DFT results

## EuCu₂Al₃ (P6/mmm)
r2SCAN+SOC results
remark: doubtful
electronic density of states near the Fermi level (within about 0.2 eV): 0.879 states/eV per atom

## TiTaCo₅Pt (Pmm2)
HSEsol results
electronic density of states near the Fermi level (within about 0.2 eV): 0.335 states/eV per atom

## CuInSn₆ (R3̄)
DFT (PBEsol) results
electronic density of states near the Fermi level (within about 0.2 eV): 0.498 states/eV per atom

## Pt₂CoAl₃ (P4/mmm)
LDA (VWN) results
electronic density of states near the Fermi level (within about 0.2 eV): 0.560 states/eV per atom

## YNiAg (Pmma)
HISS results
electronic density of states near the Fermi level (within about 0.2 eV): 0.525 states/eV per atom

## Sr₂Rh₂GeSi (P4mm)
TPSS results
electronic density of states near the Fermi level (within about 0.2 eV): 0.544 states/eV per atom

## LaYSbBi (R3m), +2% strain applied along the [112̄0] axis
DFT (r2SCAN) results
electronic density of states near the Fermi level (within about 0.2 eV): 0.104 states/eV per atom
total energy per atom referenced to zero strain: 2.875 meV atom⁻¹
uniaxial stress σ (positive in tension): 1.393 GPa

## HfFeNi₆ (P4/mmm), -1% strain applied along the [001] axis
AM05 results
electronic density of states near the Fermi level (within about 0.2 eV): 0.541 states/eV per atom
spin polarisation in the vicinity of the Fermi level: -31.13 %
maximum site-projected spin moment: 2.969 Bohr magnetons

## Cu₂ZnSi₂ (C2/m), -1% (001) biaxial strain
r2SCAN-L results
electronic density of states near the Fermi level (within about 0.2 eV): 0.290 states/eV per atom

## Li₂RhGa (F4̄3m), -2.4% (001) biaxial strain
rev-vdW-DF2 results
electronic density of states near the Fermi level (within about 0.2 eV): 0.332 states/eV per atom
⟨v_F⟩: 7.546 10⁵ m/s
half-trace of the in-plane stress tensor (compression negative): -1.878 GPa

## Fe₂AlB₂ (Cmmm), under +5.4% shear between [100] and [001]
TASK results
electronic density of states near the Fermi level (within about 0.2 eV): 0.220 states/eV per atom
spin polarisation in the vicinity of the Fermi level: -7.92 %
maximum site-projected spin moment: 1.734 Bohr magnetons
expt.: unstrained Fe2AlB2 (Cmmm): ordered moment 1.19 μB (powder, for Fe, 2 K, saturation magnetization per Fe atom)

## HfIrGa₅ (P4/mmm)
MS-PBEl results
electronic density of states near the Fermi level (within about 0.2 eV): 0.369 states/eV per atom

## HfTi₂Se₆ (C2/m)
DFT-LDA results
electronic density of states near the Fermi level (within about 0.2 eV): 0.241 states/eV per atom

## Y3Au2Cu3 (P-62m)
DFT (r2SCAN) results
electronic density of states near the Fermi level (within about 0.2 eV): 0.754 states/eV per atom

## PtZn₇Cd (Fmm2)
HSEsol results
electronic density of states near the Fermi level (within about 0.2 eV): 0.201 states/eV per atom

## ScCrW4 (Cm), at 1.5 GPa
DFT-LDA results
electronic density of states near the Fermi level (within about 0.2 eV): 0.723 states/eV per atom

## Mn7CuN2 (P4/mmm)
DFT (r2SCAN) results
electronic density of states near the Fermi level (within about 0.2 eV): 0.537 states/eV per atom
spin polarisation in the vicinity of the Fermi level: -50.96 %
maximum site-projected spin moment: 3.890 Bohr magnetons

## Ag5Au2 (I4/mmm), +2% biaxial strain in the (100) plane
MS-B86bl results
remark: doubtful: the k-mesh, or the interpolation on it, may be too coarse
electronic density of states near the Fermi level (within about 0.2 eV): 0.249 states/eV per atom

## orthorhombic NiGe (Pnma), +2% (001) biaxial strain
TPSS results
electronic density of states near the Fermi level (within about 0.2 eV): 0.279 states/eV per atom

## LaRu₃B₂ (P6/mmm)
PBEsol+SOC results
electronic density of states near the Fermi level (within about 0.2 eV): 0.693 states/eV per atom

## ReAu₃Cu (C2/c), -3% (100) biaxial strain
hybrid DFT (HSE06) results
remark: doubtful: the cells may differ in a second way, such as a distortion that only some of them made, so their differences needn't come from the stated change
electronic density of states near the Fermi level (within about 0.2 eV): 0.265 states/eV per atom
spin polarisation in the vicinity of the Fermi level: 24.60 %
maximum site-projected spin moment: 2.276 Bohr magnetons
total energy per atom referenced to zero strain: 14.66 meV atom⁻¹
half-trace of the in-plane stress tensor (compression negative): -6.099 GPa

## Al₃Y₃AgCuZn (P6̄), keeping the Mg₃Y₃AgCuZn lattice
DFT (PBEsol) results
electronic density of states near the Fermi level (within about 0.2 eV): 0.532 states/eV per atom

## BF2 (Fm-3m)
r2SCAN+rVV10 results
electronic density of states near the Fermi level (within about 0.2 eV): 0.675 states/eV per atom
⟨v_F⟩: 2.196 10⁵ m/s
E − E(P21/c): 2343 meV atom⁻¹

## Ru₃Ge (Fm3̄m)
DFT (r2SCAN) results
electronic density of states near the Fermi level (within about 0.2 eV): 0.945 states/eV per atom
⟨v_F⟩: 2.627 10⁵ m/s
spin polarisation in the vicinity of the Fermi level: 25.62 %
maximum site-projected spin moment: 1.737 Bohr magnetons

## Ta₂Se₃ (P2₁/m), -1.5% (100) biaxial strain
hybrid DFT (HSE06) results
electronic density of states near the Fermi level (within about 0.2 eV): 0.272 states/eV per atom
total energy per atom referenced to zero strain: 4.568 meV atom⁻¹
half-trace of the in-plane stress tensor (compression negative): -2.813 GPa

## NbW₂Ge₂Si₄ (Fmm2), -2.25% strain along the [010] axis, no transverse cell relaxation
HSE12+SOC results
electronic density of states near the Fermi level (within about 0.2 eV): 0.218 states/eV per atom

## Ta₅NbC₂As₂ (Amm2)
DFT (r2SCAN) results
remark: doubtful
electronic density of states near the Fermi level (within about 0.2 eV): 0.449 states/eV per atom

## Fe₅Al (C2/m), FM state
hybrid DFT (HSE06) results
electronic density of states near the Fermi level (within about 0.2 eV): 0.406 states/eV per atom
spin polarisation in the vicinity of the Fermi level: -44.39 %
maximum site-projected spin moment: 2.845 Bohr magnetons

## infinite-layer YNiO₂ (P4/mmm)
HISS results
electronic density of states near the Fermi level (within about 0.2 eV): 0.049 states/eV per atom
spin polarisation in the vicinity of the Fermi level: 73.96 %

## Ta2MoAs6 (C222)
r2SCAN+rVV10 results
electronic density of states near the Fermi level (within about 0.2 eV): 0.425 states/eV per atom

## Mo₃Co₃Al₂ (R32)
DFT-LDA results
electronic density of states near the Fermi level (within about 0.2 eV): 0.888 states/eV per atom

## HfH4 (C2/c), at 2 GPa
r2SCAN+D3(BJ) results
electronic density of states near the Fermi level (within about 0.2 eV): 0.046 states/eV per atom